AgBiO₂ (space group P6₃/mmc)
functional: HSEsol
calculated minimum direct band gap: 2.659 eV

MgO (space group Fm-3m)
functional: GW (G0W0 from PBE)
calculated energy band gap: 6.9 eV
observed: band gap = 7.77 eV

Mg₃P₂ (space group P3̄m1), -0.5% (0001) biaxial strain
functional: PBEsol
length of lattice vector a: 4.116 Å
lattice constant c: 6.501 Å
crystal density: 2.348 g/cc
mean NN distance: 2.570 Å
shortest P–neighbor distance in the first coordination shell: 2.510 Å
d_max from P to its first coordination shell: 2.813 Å
observed: unstrained Mg3P2 (Ia-3): density = 2.05 g/cm³

Ba₂PbSnO₆ (space group P4/mmm), ε_[100] = -1.5%, uniaxial
functional: PBEsol
remark: doubtful
D(E) averaged from about 0.2 eV below to about 0.2 eV above EF: 0.041 states/eV per atom

Mg₂HfTiO₆ (space group P4/mmm)
functional: r²SCAN
me*: 0.33 m_0

MoTi₃Nb₂N₆ (space group P4/mmm)
functional: PET-OMat-S (machine-learned potential)
remark: without LO-TO splitting
ω_max(Γ): 592 cm-1

GeBi₂Te₄, 2D sheet, uniaxial strain εxx = -1%, x ∥ shortest lattice vector
functional: r²SCAN
remark: doubtful
ionization potential: 4.7 eV

Hf₃Ti₅N₈ (space group P2/m), +1% (001) biaxial strain
functional: r²SCAN
d_max from Ti to its first coordination shell: 2.228 Å
out-of-plane strain ε⊥ for the (001) orientation: -0.703 %

Pd₄GeSn (space group P6̄m2)
functional: MACE-MPA-0 (machine-learned potential)
elastic tensor component C11: 166.4 GPa
elastic tensor component C12: 175.3 GPa
elastic tensor component C13: 87.56 GPa
elastic tensor component C33: 174.6 GPa
elastic tensor component C44: 14.69 GPa

KLiMn₃S₆ (space group C2), at 12 GPa
functional: PBEsol
remark: doubtful
total magnetic moment per atom: 0.1 μ_B/atom

NbP (space group I41md)
functional: r²SCAN
V/N: 16 Å^3/atom

FeCo₃ (space group Pm3̄m)
functional: WC
remark: doubtful
mean carrier speed at the Fermi energy: 3.035 10⁵ m/s

Cd5ZnSSe5 (space group Cm), +2.4% uniaxial strain along [010]
functional: r²SCAN
directional harmonic mean hole mass ⟨1/mh*⟩⁻¹: 0.284 m_0
elastic strain energy: 2.125 meV/atom
stress along the uniaxial loading direction (positive for tension): 1.105 GPa

Hg₂SSe (space group Amm2)
functional: rev-vdW-DF2
D(E) averaged from about 0.2 eV below to about 0.2 eV above EF: 0.385 states/eV per atom
mean carrier speed at the Fermi energy: 5.869 10⁵ m/s

Ga3NPSb (space group P3m1)
functional: LAK
V/N: 21 Å^3/atom

hexagonal HfB₂
functional: PBE
bulk modulus B: 249 GPa
observed: bulk modulus = 282 GPa (powder, radial X-ray diffraction under pressure)

cubic ScN
functional: CHGNet 0.3.0 (machine-learned potential)
Voigt–Reuss–Hill shear modulus: 66.86 GPa
aggregate Young's modulus Y (VRH): 177.5 GPa
elastic tensor component C11: 240.6 GPa
elastic tensor component C12: 136.7 GPa
elastic tensor component C44: 79.16 GPa
polycrystalline Poisson's ratio ν (Hill average): 0.327

Ti₄CN (space group I4̄m2), ε_[100] = +2%, uniaxial
functional: revTPSS
D(E) averaged from about 0.2 eV below to about 0.2 eV above EF: 0.533 states/eV per atom

SnSSe, sheet
functional: LDA
minimum optical phonon frequency ω_min at the Γ point (imaginary modes negative): 139.0 cm-1

Ga₃In₂P₅ (space group R3m)
functional: GFN1-xTB (tight binding)
minimum optical phonon frequency ω_min at the Γ point (imaginary modes negative): 39.57 cm-1

Ge₅Si₇ (space group P3m1), -0.5% (101̄0) biaxial strain
functional: Tersoff (force field)
elastic strain energy: 0.613 meV/atom
average in-plane stress (tensile positive): -0.941 GPa

hcp Ag (space group P63/mmc)
functional: PBE
D(E) averaged from about 0.2 eV below to about 0.2 eV above EF: 0.288 states/eV per atom

Sb2S2Te (space group I4/mmm), at 6 GPa
functional: r²SCAN
length of lattice vector a: 4.389 Å
lattice constant c: 12.14 Å
crystal density: 6.182 g/cc
mean NN distance: 2.790 Å
shortest Te–neighbor distance in the first coordination shell: 3.499 Å
d_max from Te to its first coordination shell: 3.745 Å

SnSiO₄ (space group Cmmm), +1.5% (010) biaxial strain
functional: PET-MAD-S 1.6 (machine-learned potential)
elastic strain energy: 10.24 meV/atom
average in-plane stress (tensile positive): 10.77 GPa

Ag2ZrWO6 (space group R-3)
functional: PBEsol
V/N: 12 Å^3/atom

ScCu₃Se₃ (space group R3̄), +3% (0001) biaxial strain
functional: r²SCAN
out-of-plane strain ε⊥ for the (0001) orientation: -1.858 %

W₃MoSe₄Te₄ (space group Pm), ε_[100] = -2.4%, uniaxial
functional: LDA
remark: doubtful
directional harmonic mean hole mass ⟨1/mh*⟩⁻¹: 0.611 m_0

CdCoO₂ (space group R3̄m), +2.4% (0001) biaxial strain
functional: PBEsol
length of lattice vector a: 3.139 Å
lattice constant c: 15.62 Å
crystal density: 7.603 g/cc
mean NN distance: 2.186 Å
shortest O–neighbor distance in the first coordination shell: 2.137 Å
d_max from O to its first coordination shell: 2.333 Å

Sr₂ScTaO₆ (space group P4/mmm)
functional: SevenNet-0 (machine-learned potential)
bulk modulus B: 150 GPa

CSi3 (space group R3m)
functional: PBE
elastic tensor component C13: 96.98 GPa
elastic tensor component C33: 296.2 GPa
elastic tensor component C44: 57.20 GPa

CdZnO2 (space group P-4m2), -1.5% uniaxial strain along [100]
functional: PBEsol
V/N: 14 Å^3/atom

InGaAl2O6 (space group R3), +1.6% biaxial strain in the (0001) plane
functional: PBE
calculated energy band gap: 2.7 eV